Simulation summary

kamiokite (Fe₂Mo₃O₈), DFT+U geometry obtained with the r2SCAN functional / r²SCAN+U with independent particles and HSE06's gap, where absorption reaches 1 per μm / theoretical Eg (optical) 1.99 eV; vs experiment: band gap 1.0 eV (polar hexagonal A2Mo3O8 (kamiokite type), single crystal, optical transmittance)
spinel ZnGa₂O₄ [#227], r2SCAN-optimized structure / r²SCAN with independent particles and HSE06's gap, where absorption reaches 1 per μm (remark: by direct transitions alone, 0.21 eV above the indirect gap) / theoretical Eg (optical) 4.61 eV
orthorhombic PbVO₂(SeO₃)F [#61], r2SCAN-optimized structure / r²SCAN with independent particles and HSE06's gap, where absorption reaches 1 per μm / theoretical Eg (optical) 4.09 eV; vs experiment: PbVO2(SeO3)F (orthorhombic): band gap 2.69 eV
monoclinic barium gallium selenide (Ba₂GaSe₄) [#14], structure from r2SCAN with the rVV10 vdW correction / G0W0 and the Bethe-Salpeter equation, for the lowest exciton, which may be dark or indirect / theoretical Eg (optical) 2.01 eV; vs experiment: band gap 1.63 eV (UV/vis/NIR diffuse reflectance)
thenardite (Na₂SO₄) [#70], r2SCAN-optimized structure / r²SCAN with independent particles and HSE06's gap, where absorption reaches 1 per μm / theoretical Eg (optical) 8.43 eV
orthorhombic SbSeI [#62], structure from r2SCAN with the rVV10 vdW correction / r²SCAN+rVV10 with independent particles and HSE06's gap, where absorption reaches 1 per μm (remark: by direct transitions alone, 0.11 eV above the indirect gap) / theoretical Eg (optical) 2.10 eV; vs experiment: band gap 1.66 eV
Pb4Ga4GeS12 [P-421c], on the r2SCAN structure / G0W0 and the Wannier-Mott model, for the lowest exciton, which may be dark or indirect (remark: with the binding by the Wannier–Mott model) / theoretical Eg (optical) 3.21 eV; vs experiment: band gap 2.28 eV (optical absorption edge)
gamma-Si₃N₄ [#227], r2SCAN-optimized structure / G0W0 and the Bethe-Salpeter equation, for the lowest exciton, which may be dark or indirect / theoretical Eg (optical) 5.25 eV; vs experiment: band gap 5.05 eV (γ, spinel, direct)
Mg2Pb [Fm-3m], on the r2SCAN structure / r²SCAN with independent particles and HSE06's gap, where absorption reaches 1 per μm (remark: by direct transitions alone, 0.63 eV above the indirect gap) / theoretical Eg (optical) 0.86 eV
orthorhombic CsPbBr₃, structure from r2SCAN with the rVV10 vdW correction / G0W0 and the Wannier-Mott model, for the lowest exciton, which may be dark or indirect (remark: with the binding by the Wannier–Mott model) / theoretical Eg (optical) 3.55 eV
hexagonal manganese molybdenum oxide (Mn₂Mo₃O₈) [#186], DFT+U geometry obtained with the r2SCAN functional / r²SCAN+U with independent particles and HSE06's gap, where absorption reaches 1 per μm / theoretical Eg (optical) 2.69 eV
orthorhombic barium yttrium gallium telluride (Ba₂YGaTe₅) [#36], structure from r2SCAN with the rVV10 vdW correction / G0W0 and the Wannier-Mott model, for the lowest exciton, which may be dark or indirect (remark: with the binding by the Wannier–Mott model) / theoretical Eg (optical) 1.45 eV; vs experiment: band gap 1.08 eV (powder, diffuse reflectance)